{"compound": "mullite-type Mn2SmO5", "method": "Meep, on r2SCAN with the gap of HSE06", "ER of the wire-grid polarizer (WGP) at 365 nm [dB]": 2.8, "optical transmission through the wire-grid polarizer (WGP) at 365 nm [%]": 91}
{"compound": "Co12Ca2P7 (21-31)", "space_group": "P-6", "method": "r2SCAN meta-GGA", "γ_surf [J/m^2]": 1.75}
{"compound": "Y3TaO7", "space_group": "C2221", "method": "r2SCAN+rVV10", "net magnetic moment μ [μB/atom]": 0.00}
{"compound": "HfTaTc2", "space_group": "Fm-3m", "method": "r2SCAN meta-GGA", "volume [Å^3/atom]": 16.5}
{"compound": "Ag2BaF4", "space_group": "Pnma", "method": "r2SCAN meta-GGA", "volume [Å^3/atom]": 16.1}
{"compound": "NdZnSbO", "space_group": "P4/nmm", "method": "r2SCAN meta-GGA", "ρ_calc [g/cc]": 6.93, "signed distance to the hull of all other phases (positive above) [meV atom⁻¹]": -46}
{"compound": "CuZn3Te4", "space_group": "P-43m", "method": "r2SCAN+rVV10", "formation enthalpy [eV/atom]": -0.38}
{"compound": "TeO2", "space_group": "P212121", "system": "wavelength: 532", "method": "HSE06 with independent particles, at 532 nm", "HSE06 refractive index at 532 nm (for photon energies below the direct gap)": 2.19, "HSE06 birefringence at 532 nm (if below the direct band gap)": 0.088}
{"compound": "Co3B2", "space_group": "P4/mbm", "system": "gap: HSE06, wavelength: 248, period: 100, width: 30, height: 150", "method": "an index that was given by hand", "remark": "with an index that was given by hand", "ER of the wire-grid polarizer (WGP) at 248 nm [dB]": 29.7, "optical transmission through the wire-grid polarizer (WGP) at 248 nm [%]": 45, "thin-film refractive index (n) at λ = 248 nm": 2.09, "k (film, λ = 248 nm)": 2.12}
{"compound": "Cu2GaAlTe4", "space_group": "I-4", "method": "r2SCAN+rVV10", "formation enthalpy [eV/atom]": -0.36}
{"compound": "GaHg2AgS4", "space_group": "I-42m", "method": "r2SCAN meta-GGA", "aa component of the lattice thermal conductivity tensor at room temperature (BTE with r2SCAN force constants) [W/(m·K)]": 0.42, "r2SCAN lattice thermal conductivity κL in the b direction at room temperature from the phonon Boltzmann equation [W/(m·K)]": 0.42, "lattice thermal conductivity κL in the c direction at room temperature from the phonon BTE with the r2SCAN functional [W/(m·K)]": 0.28, "phonon mean free path at 50% cumulative lattice thermal conductivity at room temperature (BTE, r2SCAN) [nm]": 2.9, "κL (avg., isotopically pure, 300 K, r2SCAN-BTE) [W/(m·K)]": 0.38, "four-phonon (4ph) share of scattering among the phonons responsible for heat transport at room temperature from the Peierls–Boltzmann equation in r2SCAN [%]": 46.4}
{"compound": "PtIr3", "space_group": "R-3m", "method": "vdW-DF3-opt2", "formation enthalpy [eV/atom]": 0.04}
{"compound": "La2C3N6", "space_group": "C2/m", "method": "HSE06 hybrid DFT", "calculated band gap Eg [eV]": 3.83}
{"compound": "GaSr3N3 (0001)", "space_group": "P63/m", "method": "r2SCAN meta-GGA", "γ_surf [J/m^2]": 0.60}
{"compound": "GaGd3O", "space_group": "Pnma", "method": "r2SCAN meta-GGA", "ρ_calc [g/cc]": 8.46, "signed distance to the hull of all other phases (positive above) [meV atom⁻¹]": -4, "cohesive energy Ec [eV/atom]": 5.09, "total DOS at the Fermi energy [per eV per atom]": 0.29}
{"compound": "AlMoFe2", "space_group": "Fm-3m", "method": "r2SCAN, quasi-harmonic to first order", "r²SCAN orientation-averaged coefficient of linear thermal expansion at room temperature [ppm/°C]": 10.45, "r2SCAN average linear TEC in the range 300–1000 K [ppm/°C]": 11.5, "thermodynamic Gruneisen parameter γth at room temperature from the r2SCAN meta-GGA": 1.62, "αV BT (300 K, r²SCAN) [MPa/K]": 4.73}
{"compound": "Ca2SrO3", "space_group": "P-3m1", "method": "r2SCAN meta-GGA", "net magnetic moment μ [μB/atom]": 0.00}
{"compound": "BiLi5S4", "space_group": "Immm", "method": "r2SCAN+D4", "formation enthalpy [eV/atom]": -1.20}
{"compound": "ordered Ga0.125Al0.875N", "space_group": "Cm", "method": "r2SCAN meta-GGA", "r2SCAN-BTE phonon thermal conductivity at room temperature, maximised over all directions [W/(m·K)]": 147.10}
{"compound": "ordered Mg0.75Cd0.25S", "space_group": "P-43m", "method": "r2SCAN+rVV10", "lowest Γ-point optical vibrational wavenumber [cm^-1]": 80, "maximum zone-center phonon frequency with LO-TO splitting [cm^-1]": 418, "mean infrared-active phonon frequency [cm^-1]": 235}
{"compound": "NiGeB2O6", "space_group": "R-3", "method": "r2SCAN+U", "compression modulus [GPa]": 193}
{"compound": "Ga7Te10", "space_group": "R32", "method": "r2SCAN meta-GGA", "r2SCAN-calculated ε_inf": 9.02}
{"compound": "Zn2MgSe3", "space_group": "Cmc21", "system": "temperature: 300", "method": "r2SCAN+rVV10", "r2SCAN-BTE phonon thermal conductivity at room temperature, maximised over all directions [W/(m·K)]": 12.82, "κL (avg., isotopically pure, 300 K, r2SCAN-BTE) [W/(m·K)]": 12.35, "four-phonon (4ph) share of scattering among the phonons responsible for heat transport at room temperature from the Peierls–Boltzmann equation in r2SCAN [%]": 16.2, "phonon mean free path at 50% cumulative lattice thermal conductivity at room temperature (BTE, r2SCAN) [nm]": 166.1, "aa component of the lattice thermal conductivity tensor at room temperature (BTE with r2SCAN force constants) [W/(m·K)]": 11.07, "r2SCAN lattice thermal conductivity κL in the b direction at room temperature from the phonon Boltzmann equation [W/(m·K)]": 11.75, "observed": "Zn2MgSe3 (alloy, P63mc): thermal conductivity = 2.287 W/(m K) (295 K, photopyroelectric calorimetry)"}
{"compound": "CuHg2AlS4", "space_group": "I-42m", "method": "r2SCAN meta-GGA", "ρ_calc [g/cc]": 5.88, "signed distance to the hull of all other phases (positive above) [meV atom⁻¹]": 32, "cohesive energy Ec [eV/atom]": 3.10}